crystal & space group & system & functional & atomic volume [Å3/atom] & expt. \\
\hline
Ba2ZnN2 & I4/mmm & - & MACE-MPA-0 (machine-learned potential) & 22.9 & volume 22.51 Å³/atom (diffraction) \\
Fe & No. 139 & - & r2SCAN & 11.4 & Fe (Im-3m): volume 11.76 Å³/atom (298 K, diffraction) \\
SnTiBa2O6 & No. 123 & - & PET-OMat-S (machine-learned potential) & 13.9 & - \\
ordered Sn0.5Ge0.5O2 & No. 14 & +1.6% biaxial strain parallel to (001) & PET-MAD-S 1.6 (machine-learned potential) & 10.0 & - \\
Cs2SiP2 & No. 72 & under uniaxial strain of -1.5% in the [010] direction & PET-OMat-S (machine-learned potential) & 34.2 & unstrained Cs2SiP2 (Ibam): volume 32.66 Å³/atom (diffraction) \\
NiSi2 & Fm-3m & - & PBE & 13.4 & volume 13.17 Å³/atom (diffraction) \\
Al2GaIn2P5 & No. 8 & - & WC & 22.6 & - \\
TaBi2SbO8 & No. 8 & +1.5% biaxial strain parallel to (010) & PBEsol & 13.9 & - \\
TiHf2Se6 & No. 148 & under uniaxial strain of +2.4% in the [11-20] direction & PBE+D3(BJ) & 23.4 & - \\
Ni2Pd3Co & No. 38 & +3% biaxial strain parallel to (001) & PBEsol & 13.2 & - \\
WSiC2 & No. 156 & under uniaxial strain of +0.5% in the [11-20] direction & PET-OMat-S (machine-learned potential) & 11.7 & - \\
antifluorite Rh2P & - & - & MACE-MPA-0 (machine-learned potential) & 14.0 & volume 13.90 Å³/atom (diffraction) \\
Mg3NH3 & No. 221 & - & PBE & 10.8 & - \\
ordered Ba0.5Sr0.5O & No. 166 & ordered P2/m structure & PBEsol & 19.4 & - \\
TaZrCSi & No. 160 & - & PBEsol & 14.7 & - \\
V & No. 229 & - & PBEsol & 13.0 & volume 13.94 Å³/atom (diffraction) \\
ordered Ge0.75Si0.25O2 & No. 3 & +1% biaxial strain parallel to (001) & PET-OMat-S (machine-learned potential) & 9.2 & - \\
SiC & No. 187 & - & RPBE & 9.3 & SiC (R3m): volume 10.33 Å³/atom (diffraction) \\
wurtzite InP & P63mc & - & WC & 25.9 & InP (F-43m): volume 25.27 Å³/atom (diffraction) \\
ScBiO3 & No. 99 & - & rev-vdW-DF2 & 14.5 & ScBiO3 (C2): volume 13.73 Å³/atom (diffraction) \\
L12 NbZn3 & Pm-3m & - & PBEsol & 14.6 & volume 15.22 Å³/atom (diffraction) \\
AlPS4 & I222 & +2.4% biaxial strain in the (001) plane & rev-vdW-DF2 & 24.5 & unstrained AlPS4 (P222): volume 23.99 Å³/atom (diffraction) \\
GeSi2O6 & No. 21 & - & PET-OMAD-S (machine-learned potential) & 14.7 & - \\
In2SeS & P63mc & - & LDA & 26.3 & - \\